Simulation summary

Calculations on AgPd$_{3}$Zn$_{4}$ (No. 166) (under 4 GPa) with DFT-PBEsol yield a density of states within about 0.2 eV of the Fermi level of 0.365 states/eV per atom.
Calculations on thallium monotelluride (TlTe) (No. 140) with PET-OMat-S (machine-learned potential) yield a volume of 35.0 Å³/atom. In the lab, TlTe (P42/nmc) shows a volume of 31.97 Å³/atom (diffraction).
With DFT-PBEsol, we obtain for CuInO (No. 67) (remark: doubtful: it includes the strain energy of another functional's geometry) a formation energy of -0.42 eV/atom.
With DFT (LDA), we obtain for MgO$_{3}$Zn$_{2}$ (No. 156) (biaxial ε$_{∥}$ = -2.4%, (0001) plane) a theoretical smallest direct gap of 1.078 eV. As measured, MgO3Zn2 (alloy, P63mc) has a band gap of 3.99 eV (film, optical transmission).
With HSE06@PBE, we obtain for Hf3Sn3N8 (R-3m) (-1% biaxial strain in the (11-20) plane) a theoretical smallest direct gap of 1.383 eV.
Calculations on Cu$_{2}$GaMnSe$_{4}$ (No. 82) (uniaxial strain ∥ [001]: +0.5%) with DFT (LDA) yield a density of states within about 0.2 eV of the Fermi level of 0.311 states/eV per atom, a spin polarisation near the Fermi level of 99.89 % and a largest spin moment on one atom of 4.210 μB.
Calculations on AlB$_{2}$Fe$_{2}$ MAB phase (biaxial ε$_{∥}$ = -0.5%, (100) plane) with DFT-PBE yield a density of states within about 0.2 eV of the Fermi level of 0.399 states/eV per atom, a spin polarisation near the Fermi level of -5.59 %, a largest spin moment on one atom of 1.337 μB, an energy relative to the unstrained cell of 0.619 meV/atom and a mean in-plane stress, positive in tension of -1.989 GPa. As measured, unstrained AlB2Fe2 (Cmmm) has an ordered moment of 1.3 μB (for Fe, 8 K, neutron powder diffraction).
With WC, we obtain for rock-salt nickel monoxide (biaxial ε$_{∥}$ = +1.2%, (001) plane) (remark: not the ground state; doubtful) a magnetic moment of 0.82 μB/atom.